Calculated properties

CsAu2F7 (C2/c) by r²SCAN -> formation energy -1.64 eV per atom
Pb(BF4)2 (No. 164) by HSE -> calculated least direct gap 7.70 eV
Cs2FeO3 (No. 15) by r2SCAN+U -> formation energy -1.54 eV per atom
magnesium metavanadate (No. 12) by GGA-PBE -> density 2.98 g/cm³, energy above competing phases -1 meV/atom, cohesive energy 5.91 eV/atom
SmAsS (Pnma) by GGA-PBE -> volume 22.0 Å³ per atom; vs measured: volume = 21.47 Å³/atom (diffraction)
V2CN (No. 194) by r²SCAN -> magnetic moment 0.00 μB per atom
Na2CoH5 (P4/mmm) by r²SCAN -> formation energy -0.23 eV per atom
Na6ZnSn2 (No. 12) by HSE -> calculated least direct gap 0.40 eV
Na2WS4 (No. 114) by GGA-PBE -> volume 29.3 Å³ per atom
Li2ZrS3 (No. 12) by r2SCAN+D3 -> formation energy -1.76 eV per atom
CsGeH3 (P21/m) by HSE -> calculated least direct gap 3.36 eV
LiAg2SbS3 (No. 9) by r2SCAN+rVV10 -> density 4.97 g/cm³, energy above competing phases 30 meV/atom, cohesive energy 3.33 eV/atom
GaAlSi2O6 (No. 1) by r²SCAN -> density 2.81 g/cm³, cohesive energy 6.00 eV/atom
AgRe2O6 (No. 123) by r²SCAN -> volume 12.3 Å³ per atom
NaMgCd3P3 (P21/m) by r²SCAN -> density 4.42 g/cm³, energy above competing phases 0 meV/atom, cohesive energy 2.43 eV/atom
Ba2LaAl2NbO9 (No. 164), compare: mixture by GGA-PBEsol -> volume in PBEsol 11.95 Å³ per atom, formation energy in PBEsol -3.129 eV per atom
monoclinic As2Se3 (P21/c) by r2SCAN+D4 -> volume 26.6 Å³ per atom; vs measured: volume = 25.62 Å³/atom (diffraction)
TaSbO4 (No. 63) by GGA-PBE -> calculated band gap 2.12 eV; vs measured: TaSbO4 (phase not stated): band gap = 3.7 eV (powder)
MnFe2B (No. 62) by GGA-PBE -> density 7.75 g/cm³, energy above competing phases 64 meV/atom, cohesive energy 5.20 eV/atom, states at Fermi level 1.06 per eV per atom
CaLaFeO4 (No. 107) by r2SCAN+U -> largest atomic moment 3.84 μB, magnetisation 0.00 T, lead of parallel spins over the best other order -239 meV per magnetic atom
RbBa2NiH5 (No. 140) by the learned potential PET-OMATPES, at its own relaxed structure and not DFT's -> volume in a learned potential, at its own relaxed structure 17.97 Å³ per atom, formation energy in a learned potential, at its own relaxed structures -0.451 eV per atom, energy above rivals in a learned potential, at its own relaxed structures 72 meV per atom
AgV3Se6 (No. 162) by r2SCAN+rVV10 -> volume 21.1 Å³ per atom
NaZnP (No. 216) by GGA-PBE -> density 3.42 g/cm³, energy above competing phases 176 meV/atom, cohesive energy 2.16 eV/atom
calcium borohydride (No. 8) by HSE -> calculated least direct gap 6.67 eV